Within PBEsol, D1a WNi₄ is found to have a density of states within about 0.2 eV of the Fermi energy of 0.929 states/eV per atom, a GH of 109.2 GPa, a VRH-averaged elastic modulus E of 288.0 GPa, a c11 of 375.9 GPa, a c12 of 195.5 GPa and a c13 of 223.3 GPa. When WNi4 (alloy, Fm-3m) is measured, the Young's modulus is 253 GPa (film, nanoindentation). NaPdAu₃C₆N₆ (space group No. 149) (at 16 GPa) was studied in PBEsol (remark: doubtful: the average over energy may be far from the value at the Fermi level itself, and can even change the other way), where its density of states within about 0.4 eV of the Fermi energy equals 0.328 states/eV per atom. BaAl₂S₄ (barium thioaluminate) (space group No. 97) was studied in rSCAN, where its computed smallest direct gap equals 4.222 eV. Experimentally, BaAl2S4 (cubic, Pa-3) has a band gap of 4.1 eV. K₂CdSiTe₄ (space group No. 121) (I-42m order with 33% unlike pairs) was studied in HSE06, where its computed bandgap equals 0.76 eV. Within HSE06, LiFeBr₂I₂ (space group No. 5) (-1.5% biaxial strain in the (001) plane) is found to have a directional harmonic mean hole mass ⟨1/mh*⟩⁻¹ of 2.221 m₀, a largest local magnetic moment (spin contribution) of 3.960 μ_B, an energy relative to the unstrained structure of 0.577 meV/atom and an average in-plane normal stress (+ tensile, − compressive) of -0.165 GPa. HgSbAs (space group No. 12) was studied in HSE06+D3(BJ) (remark: doubtful: it includes the strain energy of another functional's geometry), where its relative total energy (R3m phase taken as zero) equals 30.85 meV/atom. Within r2SCAN+D3(BJ), CSe2 (space group P42/mnm) is found to have a c33 of 7.77 GPa, a c44 of 3.61 GPa and a νH of 0.325. Within PBEsol, Cu9InSn2 (space group P-6m2) is found to have a cell volume per atom of 14.8 Å³/atom. the Hf-Cd compound Hf₅Cd₃ (space group No. 123) was studied in rSCAN (remark: doubtful: it includes the strain energy of another functional's geometry), where its ΔHf equals -0.08 eV per atom. Within MACE-MPA-0 (machine-learned potential), the lead tin magnesium telluride PbSn₂Mg₂Te₅ (space group No. 107) (+1% uniaxial strain along [110]) is found to have an energy relative to the unstrained structure of 0.753 meV/atom and a uniaxial normal stress (compression negative) of 0.763 GPa. Within r²SCAN, B₇P₄Sb₃ (space group No. 160) is found to have a cell volume per atom of 14.4 Å³/atom. Ti5Mo3 (space group P4/mmm) (-2.25% uniaxial strain along [001]) was studied in HSE06, where its density of states within about 0.2 eV of the Fermi energy equals 0.922 states/eV per atom. Within LDA, the Pt-Cu-Al compound Pt₄Cu₃Al (space group No. 139) is found to have a density of states within about 0.2 eV of the Fermi energy of 0.385 states/eV per atom. CeCoNiAs2 (space group P4/nmm) was studied in SevenNet-l3i5 (machine-learned potential), where its ΔHf equals -0.83 eV per atom. the calcium chromium sulfide CaCr₂S₄ (space group No. 10) (spins parallel) was studied in rev-vdW-DF2+U+SOC, where its largest local magnetic moment (spin contribution) equals 3.222 μ_B and its magnitude of the largest atomic orbital magnetic moment equals 0.023 μ_B. Within DD-r2SCANH, MnS₆F₂ (space group No. 12) (spins alternating (001) planes) is found to have a magnetic moment of 0.00 μ_B/atom.